Calculated properties

* Zn2SiO4-V (space group Imma): PET-OMAD-S (machine-learned potential) volume per atom 9.9 A^3/atom [experiment: volume = 9.90 Å³/atom (diffraction)]
* Li3AgCl4 (lithium silver chloride) (space group R3m), +2% biaxial strain in the (0001) plane: r2SCAN meta-GGA volume per atom 22.4 A^3/atom